First-principles data

CdGaAsS (R3m), +2% biaxial strain in the (0001) plane, other dimensions held; LDA; calculated minimum direct band gap 0.360 eV
B₂NP (Pmn2₁), at 9 GPa; HSE06; calculated minimum direct band gap 1.597 eV
InS (R3̄m); HSE06+D3(BJ); calculated minimum direct band gap 1.644 eV [measured: InS (orthorhombic, Pnnm): smallest direct gap 2.58 eV (single crystal, 10 K, optical absorption)]
HfOsIrAl (F4̄3m), on the lattice of TiOsIrAl; rSCAN; calculated minimum direct band gap 0.686 eV
AlBP₂ (P3m1), at 5 GPa; PBEsol+D3(BJ) (remark: doubtful: the gap is so narrow that the bands may be crossed or inverted); calculated minimum direct band gap 1.365 eV
CaMg₂CdO₄ (Cmmm), +3% biaxial strain in the (001) plane, other dimensions held; PBEsol; calculated minimum direct band gap 2.527 eV
Ca2SrZr2O7 (I4/mmm); HSE06; calculated minimum direct band gap 5.056 eV
FrLuSe2 (R-3m), +0.8% biaxial strain in the (10-10) plane; PBEsol; calculated minimum direct band gap 1.723 eV
Ge2SeTe (R3m), +3% biaxial strain in the (0001) plane; LDA+SOC; calculated minimum direct band gap 0.870 eV
AlB₂N₃ (P4̄m2), +1.5% biaxial strain in the (001) plane, other dimensions held; HSE06; calculated minimum direct band gap 4.594 eV; strain energy 7.212 meV atom⁻¹; average in-plane stress (tensile positive) 10.78 GPa
BaAu₂O₄ (I4₁/a); PBEsol+D3; calculated minimum direct band gap 1.463 eV
Sb₃InSe₂S₂Te₂ (Cm), on the lattice of Sb3GaSe2S2Te2; M05-2X; calculated minimum direct band gap 2.667 eV
Tl₃In₂Cl₂Br₃ (Cm), +1.2% biaxial strain in the (001) plane; r²SCAN+SOC; calculated minimum direct band gap 2.020 eV
CdZnS₂ (P4̄m2), at 1 GPa; WC; calculated minimum direct band gap 1.310 eV
GaAlB₂N₄ (R3m), at 5 GPa; LDA; calculated minimum direct band gap 3.901 eV
rhombohedral YOCl; rVV10; calculated minimum direct band gap 4.608 eV
GaBP2 (R3m), +1% biaxial strain in the (0001) plane; HSE06; calculated minimum direct band gap 1.985 eV
ZnSe (P3m1); PBEsol+D3; calculated minimum direct band gap 1.199 eV [measured: ZnSe (F-43m): band gap 2.7 eV (bulk)]
PbHfO₃ (C2/m); BLYP; calculated minimum direct band gap 2.845 eV [measured: PbHfO3 (perovskite, Pbam): band gap 3.4 eV (optical measurement)]
chalcopyrite ZnSnP2 (I-42d), +1.6% uniaxial strain along [001]; HSE06; calculated minimum direct band gap 1.597 eV; strain energy 1.456 meV atom⁻¹; longitudinal stress in uniaxial tension (+) or compression (−) 1.299 GPa [measured: unstrained ZnSnP2 (chalcopyrite, I-42d): band gap 1.6 eV (direct, approximate value)]
Mg₂ZnCdTe₄ (Pm), +1.2% biaxial strain in the (001) plane; OFR2; calculated minimum direct band gap 1.714 eV
BaPO₃ (C2/m); HSE06; calculated minimum direct band gap 2.784 eV
In₂BiSbO₈ (Immm); HISS+SOC; calculated minimum direct band gap 2.821 eV; harmonic mean of the directional hole effective masses 1.483 m_0
HfZrO₄ (P4̄m2), +3% shear strain between [001] and [110]; SCAN0; calculated minimum direct band gap 7.186 eV